Calculated properties

compound & space group & case & functional & remark & result & experiment \\
\hline
2H-tungsten(IV) selenide & P6$_{3}$/mmc & - & r²SCAN+rVV10 & - & mean atomic volume 20.7 Å3/atom & volume = 20.15 Å³/atom (diffraction) \\
manganese disilicide & Fm$\bar{3}$m & - & DFT-PBEsol & - & softest optical mode frequency at q = 0 (negative if unstable) 301.4 cm-1 & - \\
ZrNiSi & P6$_{3}$mc & - & DFT (LDA) & - & electronic density of states near the Fermi level (within about 0.2 eV) 0.255 states/eV per atom & - \\
ordered Sn$_{0.4}$Si$_{0.4}$Ge$_{0.2}$ & R3m & - & PET-OMat-S (machine-learned potential) & - & elastic stiffness constant C$_{44}$ 30.31 GPa; highest Γ-point phonon frequency of the simulation cell 378.5 cm-1; ΔH$_{mix}$ relative to Sn$_{2}$Si$_{3}$ (R3m) and Sn$_{2}$Ge$_{3}$ (R3m) 15.31 meV/atom; Poisson's ratio from the Hill-averaged bulk and shear moduli 0.240; estimated Vickers hardness (empirical correlation) 5.060 GPa; longitudinal wave speed c$_{L}$ in a polycrystal 4.669 km s⁻¹ & - \\
InGaAl2N3Sb & Pm & on the lattice of InGaAl2N3As & DFT-PBEsol & without LO-TO splitting & highest-frequency Γ mode without LO–TO splitting 627 cm-1 & - \\
Sc$_{4}$SnO$_{8}$ & C2/m & constrained to the Ga$_{4}$SnO$_{8}$ lattice & DFT-HSE06 & - & theoretical energy gap 5.87 eV & - \\
Al4PAs2Sb & R3m & - & GFN1-xTB (tight binding) & without LO-TO splitting & highest-frequency Γ mode without LO–TO splitting 456 cm-1 & - \\
ordered Sc$_{0.4}$Al$_{0.6}$N & Imm2 & - & r²SCAN+SOC & - & mean atomic volume 11.9 Å3/atom & - \\
ordered Mg$_{0.5}$Zn$_{0.5}$Te & Pmc2$_{1}$ & -1.2% (100) biaxial strain & OFR2 & - & theoretical E$_{g}$ (direct) 1.915 eV & - \\
ZrSi$_{2}$C$_{3}$ & Imm2 & - & DFT (LDA) & doubtful: it includes the strain energy of another functional's geometry & formation energy -0.06 eV atom⁻¹ & - \\
Co$_{2}$NiAl$_{3}$ & C2/m & -3% (001) biaxial strain & DFT-HSE06 & - & theoretical energy gap 0.00 eV & - \\
Y$_{2}$H$_{2}$SeS$_{3}$ & Pm & [010] axis strained uniaxially by -0.75% & rVV10 & without LO-TO splitting & highest-frequency Γ mode without LO–TO splitting 2533 cm-1 & - \\
Mn$_{2}$CuGe & P4/mmm & - & rSCAN & - & net magnetic moment μ 1.56 μB/atom & - \\
Ti$_{2}$NbIn & P4/mmm & - & DFT-r2SCAN & - & mean atomic volume 18.3 Å3/atom & - \\
In$_{4}$PAsSb$_{2}$ & Amm2 & - & DFT-r2SCAN & without LO-TO splitting & highest-frequency Γ mode without LO–TO splitting 280 cm-1 & - \\
TaNbSi$_{2}$C$_{4}$ & P3m1 & (10$\bar{1}$0) plane strained biaxially by -4.5%, remaining dimensions unchanged & DFT-PBEsol & without LO-TO splitting & highest-frequency Γ mode without LO–TO splitting 837 cm-1 & - \\
In$_{4}$AlNSb$_{4}$ & R3m & - & DFT-PBEsol & - & mean atomic volume 29.4 Å3/atom & - \\
Sc$_{2}$Rh$_{4}$Cu$_{2}$B & I4/mmm & - & DFT (LDA) & - & electronic density of states near the Fermi level (within about 0.2 eV) 0.294 states/eV per atom & - \\
CuAsS & P-3m1 & -0.8% biaxial strain in the (10-10) plane & DFT-PBEsol & - & electronic density of states near the Fermi level (within about 0.2 eV) 0.266 states/eV per atom; ΔE vs. the undeformed cell 0.640 meV/atom; mean in-plane stress σ$_{∥}$ (positive = tensile) -0.819 GPa & - \\
CaCdZn2Te4 & P-4m2 & - & DFT-HSE06 & doubtful: it includes the strain energy of another functional's geometry & formation energy -0.80 eV atom⁻¹ & - \\
MnCo & Pm$\bar{3}$m & - & DFT (LDA) & - & electronic density of states near the Fermi level (within about 0.2 eV) 1.029 states/eV per atom; mean Fermi speed 2.926 10⁵ m/s; near-E$_{F}$ spin polarization 77.10 %; highest spin magnetic moment among all atomic sites 2.567 μB & - \\
CsCo$_{2}$P$_{2}$ & I4/mmm & - & PBEsol+DMFT & - & theoretical energy gap 0.00 eV & - \\
LuAgOSe & P4/nmm & - & DFT-PBEsol & without LO-TO splitting & highest-frequency Γ mode without LO–TO splitting 523 cm-1 & - \\
BeCd$_{2}$Se$_{3}$ & Cc & - & DFT-r2SCAN & - & mass per unit volume 5.376 g/cm³; nearest-neighbor distance averaged over all atoms 2.378 angstrom; lattice parameter a 7.052 angstrom; unit-cell edge length b 12.43 angstrom; cell length c 6.978 angstrom; cell angle beta (conventional cell) 108.0 deg & - \\